DFT (PBEsol) predicts that tetragonal Pb₂GeO₄ in I4/mmm, no. 139 has a mean atomic volume of 13.5 A^3/atom. r2SCAN+D4 predicts that monoclinic C₂₈H₁₈N₂O₂ in P2₁/c, no. 14 has a mean atomic volume of 9.3 A^3/atom. In the lab, it shows a volume of 9.75 Å³/atom (296 K, diffraction).